Q: What does G0W0@r²SCAN give for MoO$_3$ (molybdenum trioxide) (space group #9) (start: r²SCAN)?
A: The lowest direct E$_g$^QP (G0W0 from r2SCAN) is 3.91 eV and the energy of the minimum direct gap above E$_g$ in r²SCAN-based G₀W₀ is 0.08 eV.
Experiment gives MoO3 (orthorhombic alpha-MoO3, Pnma) a smallest direct gap of 3.2 eV (nanostructure, diffuse reflectance spectroscopy).